With DFT (PBE), we obtain for the (001) surface plane of Mg2MnB6 [C2/m, monoclinic] (6.2 Å film) (remark: doubtful: the result may have an error that comes from the set-up or the analysis) a largest on-site spin moment of 2.478 μB.
With hybrid DFT (HSE06), we obtain for the (110) surface of zinc-blende GaSb [F-43m] (13.2 Å film) a computed band gap Eg of 0.95 eV. Experiment gives bulk GaSb (zincblende, F-43m) a band gap of 0.7 eV (300 K).
With CHGNet 0.3.0 (machine-learned potential), we obtain for the (100) surface plane of ordered Sn0.5Si0.5O2 [Pmn21, orthorhombic] (7.4 Å film) a surface energy γ of 0.96 J m⁻².
With PBE+SOC, we obtain for the (0001) surface plane of Li5Sn2 [R-3m, rhombohedral] (13.2 Å film) a computed band gap Eg of 0.00 eV.
Calculations on CdInAlO4 [Imma, orthorhombic] with MACE-MPA-0 (machine-learned potential) yield an E_f of -2.06 eV/atom.
Calculations on alpha-caesium chloride with PET-OMAD-S (machine-learned potential) yield a volume per atom of 33.5 Å³/atom. In the lab, it shows a volume of 35.04 Å³/atom (diffraction).
Calculations on W substituting for V in HfVO4 [Pmn21] (1 in 4) with PBE+U yield a total spin magnetic moment of the cell of 5 μB and a largest on-site spin moment of 1.708 μB.
Calculations on a neutral vacant tellurium site in a sheet of MoTe2 (molybdenum(IV) telluride) (36-atom cell) with hybrid DFT (HSE06) yield a computed largest gap near EF of 1.351 eV and a computed energy of the lowest unoccupied state relative to the highest occupied state of 1.351 eV.
Calculations on the (101) surface plane of Bi2O2Se (bismuth oxyselenide) [I4/mmm, tetragonal] (7.4 Å film) with HSE06+D3(BJ) yield an ionization energy of 5.24 eV. Experiment gives Bi2O2Se (I4/mmm) an ionisation energy of 5.1 eV (n-type, valence band level).
With MACE-MPA-0 (machine-learned potential), we obtain for InAsCrO6 [P312, trigonal] (remark: doubtful: the cell and its end members may not have kept one structure) a mixing energy relative to In2CrO6 and As2CrO6 in the P-31m structure of -36.67 meV atom⁻¹.
With PBE+D3(BJ), we obtain for Ba4HF3Cl4 [I-42m, tetragonal] (remark: doubtful: it includes the strain energy of another functional's geometry) a mixing energy relative to BaFCl and BaHCl in the P4/nmm structure of 0.346 meV atom⁻¹.
With DFT (PBEsol), we obtain for ordered Hf0.5Ti0.5B2 [P6/mmm, hexagonal] a density of states within about 0.4 eV of the Fermi energy of 0.126 states/eV per atom.
With DFT (PBEsol), we obtain for the (010) surface plane of BiF3 (bismuth fluoride) [Pnma, orthorhombic] (7.2 Å film) a mean nearest-neighbor separation of 2.240 Å, a height difference between the highest and lowest nuclei in the film of 6.245 Å and a minimum distance between any two atoms of 2.224 Å.
Calculations on HfZr2TiSi4 [Pm, monoclinic] with DFT (PBE) yield a unit-cell parameter a of 5.238 Å, a length of lattice vector b of 3.761 Å, a cell parameter along the c axis of 6.884 Å and a conventional-cell β of 90.63 °.
With MACE-MPA-0 (machine-learned potential), we obtain for the (110) surface plane of LaAu2Sn [Fm-3m, cubic] (5.1 Å film) a surface energy γ of 0.71 J m⁻².
With SevenNet-0 (machine-learned potential), we obtain for a neutral Sn vacancy in SnGeO4 [P-3m1] (24-atom cell, from the pure elements) (remark: doubtful: it includes the strain energy of another functional's geometry) an E_form of 10.01 eV.
With DFT (PBEsol), we obtain for the (10-10) surface plane of TaNb2C3 [P-3m1, trigonal] (5.4 Å film) a density of states within about 0.2 eV of the Fermi energy of 0.359 states/eV per atom.
With DFT (r2SCAN), we obtain for the (001) surface plane of alpha-aluminium (10.0 Å film) a mean nearest-neighbor separation of 2.819 Å, a height difference between the highest and lowest nuclei in the film of 8.017 Å and a minimum distance between any two atoms of 2.815 Å.
Calculations on the (010) surface plane of Te2GeO6 [P21/c, monoclinic] (13.8 Å film) with PW91 (remark: doubtful: it includes the strain energy of another functional's geometry) yield a surface energy γ of 0.82 J m⁻².
Calculations on a phosphorus substitutional on nitrogen in Hf2Mo2CN [Cmmm, orthorhombic] (1 in 4) with DFT (PBEsol) yield a substitutional energy of 3.16 eV.
Calculations on SiO2 (silicon dioxide) [Pna21, orthorhombic] with DFT (PBEsol) yield an E_f of -2.88 eV/atom. As measured, SiO2 (phase not stated) has a formation enthalpy of -909 kJ/mol (from combustion enthalpy of the element).
Calculations on a cadmium substitutional on aluminum (next to 1 As and 3 P) in Al3P2As [C222, orthorhombic] (1 in 12) with DFT (PBEsol) yield a unit-cell parameter a of 5.533 Å, a length of lattice vector b of 16.88 Å, a cell parameter along the c axis of 5.541 Å, a ⟨d⟩ from the doped site to its 4 NNs of 2.543 Å and a ΔV_atom/V_atom of 1.445 %.
With non-SCC DFTB+LJ (tight binding), we obtain for BN [P-6m2] (remark: doubtful) a direction-averaged hole mass mh (harmonic mean) of 0.966 m0.
Calculations on the (11-20) surface plane of alpha-sodium metaaluminate (4.3 Å film) with optB86b-vdW yield an ionization energy of 4.85 eV.